| Formula | Space group | Method | Result | lab value |
|---|---|---|---|---|
| Ni6Si2B | P-62m | r2SCAN | ρ<sub>calc</sub> 7.73 g/cm^3; formation energy with respect to competing phases -16 meV atom⁻¹; atomisation energy per atom 5.29 eV per atom; DOS at the Fermi level 0.41 per eV per atom | - |
| AgFeO2 | I-4m2 | r2SCAN+U | ρ<sub>calc</sub> 5.08 g/cm^3 | AgFeO2 (delafossite, R-3m): density = 6.39 g/cm³ (single crystal, Berman balance in toluene) |
| Li<sub>10</sub>Ni<sub>27</sub>O<sub>40</sub>Sn<sub>3</sub> | P1 | r2SCAN+U | ρ<sub>calc</sub> 5.99 g/cm^3; formation energy with respect to competing phases 16 meV atom⁻¹ | - |
| Fe<sub>3</sub>Li<sub>4</sub>O<sub>8</sub> | C2 | r2SCAN+U | computed direct band gap 0.89 eV | - |
| NaCoPO4 | Pc | PBE | mean atomic volume 14.5 Å³ per atom | NaCoPO4 (P21/c): volume = 13.75 Å³/atom (150 K, diffraction) |
| Li3CuFe4O12 | Immm | r2SCAN | maximum local magnetic moment 2.55 Bohr magnetons; magnetisation μ<sub>0M</sub> 0.00 T; modulus of the electron spin polarization P(E<sub>F</sub>) 0.0 % | - |
| CdF<sub>4</sub>Ni | P2<sub>1</sub>/c | r2SCAN+U | magnetic moment per atom 0.00 μB per atom | - |
| YFe2B2 | Fddd | PBE | mean atomic volume 12.2 Å³ per atom | - |
| Li<sub>2</sub>O<sub>6</sub>SnTe | Pnn2 | r2SCAN | bulk modulus B<sub>0</sub> 111 GPa | - |
| brownmillerite-type AlCa<sub>2</sub>MnO<sub>5</sub> | - | r2SCAN+U | degree of spin polarisation of a current flowing in the best direction 0.0 %; largest altermagnetic band splitting 0.00 eV; average AM spin splitting 0.000 eV; energy of the lowest non-altermagnetic order relative to the lowest altermagnetic order -5.1 meV per magnetic atom | - |
| CrO<sub>3</sub>Sr<sub>2</sub> | Immm | r2SCAN+U+rVV10 | computed bandgap energy 1.54 eV | - |
| CuO<sub>6</sub>P<sub>2</sub> | I-42d | a test of r2SCAN's magnetic order (no splitting calculated) | average altermagnetic splitting ⟨ΔE⟩ from HSE06 0.000 eV | - |
| C<sub>8</sub>IRb | Pm | rev-vdW-DF2 | magnetic moment per atom 0.00 μB per atom | - |
| O<sub>6</sub>Pb<sub>2</sub>TcTi | C2/m | a learned potential, on a structure that the potential relaxed and DFT didn't | V<sub>MLIP</sub> (MLIP-relaxed geometry, not DFT-relaxed) 12.20 Å³ per atom; ΔE<sub>f</sub> with both energy and relaxation from an ML potential instead of DFT -1.896 eV per atom; machine-learned force field energy above the hull of competing phases (MLFF-optimised geometry, not optimised by DFT) 27 meV atom⁻¹ | - |
| B<sub>2</sub>MnO<sub>4</sub> | C2/c | r2SCAN+U | computed bandgap energy 4.74 eV | - |
| C<sub>2</sub>CdO<sub>6</sub>Zn | R-3 | r2SCAN | mean atomic volume 10.4 Å³ per atom | - |